Computed values

Task: estimate the TM result for a neutral Cu antisite on the In site (Cu(In)) in tetragonal CuIn₂AsTe₂ (space group I-4m2) (30-site supercell).
Answer: theoretical gap between the highest occupied and lowest unoccupied levels 0.000 eV

Task: estimate the HSE06 hybrid DFT result for a (100) film of LaAg2Zn2 (about 8 Å thick (on the ordered crystal's own axes)).
Answer: D(E) averaged from about 0.2 eV below to about 0.2 eV above EF 0.454 states/eV per atom

Task: estimate the r2SCAN meta-GGA result for a Nb-on-W substitution (Nb(W)) in tetragonal VWCr₂ (space group P4/mmm) (1-in-8 replacement).
Answer: substitutional energy 0.35 eV

Q: What does DFT-LDA give for a (010)-oriented surface of monoclinic GeSi₅ (space group P2₁/m) (H-passivated thin film, t = 7.7 Å)?
A: The ionization potential is 4.79 eV.

Task: estimate the DFT-LDA result for a (11-20)-oriented surface of trigonal SrBi₂O₆ (space group P-31m) (t_film = 11.2 Å) (remark: doubtful: it includes the strain energy of another functional's geometry).
Answer: surface energy 1.17 J/m^2

Task: estimate the r2SCAN meta-GGA result for monoclinic Co₄Ni₃Pt₂Cu (space group Cm).
Answer: mean atomic volume 11.9 Å³/atom

Task: estimate the TASK result for hexagonal NiGe (space group P6/mmm).
Answer: D(E) averaged from about 0.2 eV below to about 0.2 eV above EF 0.570 states/eV per atom

Task: estimate the DFT (PBEsol) result for orthorhombic La₂S₃ (space group Fddd).
Answer: mean atomic volume 30.7 Å³/atom
In the lab, La2S3 (Pnma) shows a volume of 25.78 Å³/atom (diffraction).

Task: estimate the mBEEF result for cubic Ir₇Al (space group Fm-3m).
Answer: D(E) averaged from about 0.4 eV below to about 0.4 eV above EF 0.793 states/eV per atom

Q: What does OFR2 give for a (001)-oriented surface of orthorhombic Ca₂BN₂F (space group Pnma) (t_film = 14.9 Å)?
A: The ionization potential is 4.39 eV.

Q: What does DFT (PBEsol) give for Y substituting for Sc (15-fold site) in Sc5Si3 (space group P63/mcm) (1 in 30)?
A: The substitutional energy is 0.18 eV.

Task: estimate the HSE06 hybrid DFT result for a neutral missing Cs atom (v(Cs)) in orthorhombic CsKZnSn (space group Ama2) (32-site supercell).
Answer: theoretical largest energy gap near the Fermi level 0.906 eV and theoretical gap between the highest occupied and lowest unoccupied levels 0.000 eV

Task: estimate the DFT (PBEsol) result for a Nb-on-Hf substitution (Nb(Hf)) in trigonal HfNiCuIn (space group P-3m1) (1-in-8 replacement).
Answer: substitutional energy 0.96 eV

Task: estimate the HSE06 hybrid DFT result for a (100)-oriented surface of orthorhombic BeZnS₂ (space group Pna2₁) (t_film = 15.5 Å).
Answer: ionization potential 6.87 eV

Task: estimate the WC result for a (110)-oriented surface of cubic MnAu₂Zn (space group Fm-3m) (t_film = 4.4 Å) (remark: doubtful).
Answer: spin polarisation near the Fermi level -29.81 %

Task: estimate the PBEsol+DMFT result for an In-on-Ir substitution (In(Ir)) (site 1 of 2) in tetragonal Hf₂MnFeIr₂Al₂ (space group P-4m2) (1-in-8 replacement).
Answer: highest long-lived on-site d-electron moment in the paramagnetic (PM) phase 1.244 μ_B and highest instantaneous on-site magnetic moment of the d electrons 2.152 μ_B

Task: estimate the PBEsol+D3(BJ) result for a neutral missing Sb atom (v(Sb)) (next to 3 Al and 1 Ga) in hexagonal Ga₂AlSb₃ (space group P6₃mc) (36-atom supercell, referenced to the pure elements) (remark: doubtful: it includes the strain energy of another functional's geometry).
Answer: ΔEf 3.59 eV

Task: estimate the r2SCAN+rVV10 result for the (110) surface of Ti2Ag5 (space group I4/mmm) (8.2 Å film).
Answer: D(E) averaged from about 0.2 eV below to about 0.2 eV above EF 0.716 states/eV per atom

Q: What does HSE06 hybrid DFT give for In2STe2 (space group Cm)?
A: The theoretical largest energy gap near the Fermi level is 1.916 eV and the theoretical gap between the highest occupied and lowest unoccupied levels is 1.916 eV.

Task: estimate the r2SCAN meta-GGA result for orthorhombic CaAu₂Al (space group Cmcm).
Answer: D(E) averaged from about 0.4 eV below to about 0.4 eV above EF 0.353 states/eV per atom

Task: estimate the r2SCAN meta-GGA result for a (010)-oriented surface of monoclinic Ga₃Al₂As₃Sb₂ (space group Cm) (t_film = 4.1 Å).
Answer: surface energy 0.54 J/m^2

Q: What does r2SCAN meta-GGA give for tetragonal Co₃Ni₄Cu (space group P4mm)?
A: The ΔHf is 0.02 eV/atom.

Q: What does LAK give for a (100)-oriented surface of tetragonal Tl₂CdGeS₄ (space group I-42m) (t_film = 11.5 Å) (remark: doubtful: it includes the strain energy of another functional's geometry)?
A: The surface energy is 0.23 J/m^2.

Task: estimate the r2SCAN+D3(BJ) result for a neutral W antisite on the Nb site (W(Nb)) in orthorhombic TaNb₂WSe₈ (space group Imm2) (24-atom supercell, referenced to the pure elements) (remark: doubtful: the cell's symmetry or starting geometry may have kept it from a lower structure).
Answer: ΔEf 1.08 eV

Q: What does HSE06 hybrid DFT give for a (001)-oriented surface of monoclinic Ti₂Ta₂C₃ (space group C2/m) (t_film = 10.4 Å)?
A: The work function is 3.23 eV.

Q: What does PET-MAD-S 1.6 (machine-learned potential) give for tetragonal LaTiSb₂ (space group P4/nmm)?
A: The elastic stiffness c44 is 38.66 GPa, the polycrystalline Poisson's ratio ν (Hill average) is 0.290, the vL (polycrystal) is 4.060 km/s, the polycrystalline shear wave velocity is 2.207 km/s and the Debye temperature (elastic) is 244.7 K.

Q: What does HSE06 hybrid DFT give for tetragonal LaYMg₅Cd (space group P4/mmm)?
A: The polycrystalline shear wave velocity is 2.638 km/s and the Debye temperature (elastic) is 298.3 K.

Q: What does MACE-MPA-0 (machine-learned potential) give for triclinic Co₂Pt₃NiCuAu (space group P-1)?
A: The Voigt–Reuss–Hill shear modulus is 67.98 GPa, the Young's modulus (Voigt–Reuss–Hill average) is 183.6 GPa, the highest Γ-point phonon frequency of the simulation cell is 243.2 1/cm, the enthalpy of mixing ΔH_mix from the C2/m end members Co₂Pt₃NiCu₂ and Co₂Pt₃NiAu₂ is -1.797 meV atom⁻¹, the polycrystalline Poisson's ratio ν (Hill average) is 0.350 and the vL (polycrystal) is 4.405 km/s.

Q: What does MACE-MPA-0 (machine-learned potential) give for a (001)-oriented surface of orthorhombic CrRh₂ (space group Cmcm) (t_film = 10.5 Å)?
A: The surface energy is 1.99 J/m^2.

Task: estimate the r2SCAN+D3(BJ)-ATM result for monoclinic Sn₅Te₆ (space group C2/m).
Answer: mean atomic volume 32.3 Å³/atom

Task: estimate the r2SCAN+SOC result for a neutral N interstitial defect (Nᵢ) in rhombohedral Nb₇Ir₆ (space group R-3m) (52-site supercell, μ_Ir at the Ir-rich limit) (remark: doubtful: it includes the strain energy of another functional's geometry).
Answer: ΔEf -0.65 eV

Task: estimate the r2SCAN+D3(BJ)-ATM result for tetragonal Sr₂Au₄ZnGe₃ (space group P-4m2).
Answer: D(E) averaged from about 0.4 eV below to about 0.4 eV above EF 0.385 states/eV per atom